Formula & Symmetry & System & experiment & Theory & Remark & Top optical phonon [cm-1] \\
\hline
tetragonal SiS2 & I-42d & -0.5% uniaxial strain along [100] & unstrained SiS2 (bulk chain structure of edge-sharing tetrahedra, Ibam): highest zone-centre phonon = 630 cm⁻¹ (Raman) & DFT-PBEsol & without LO-TO splitting & 542 \\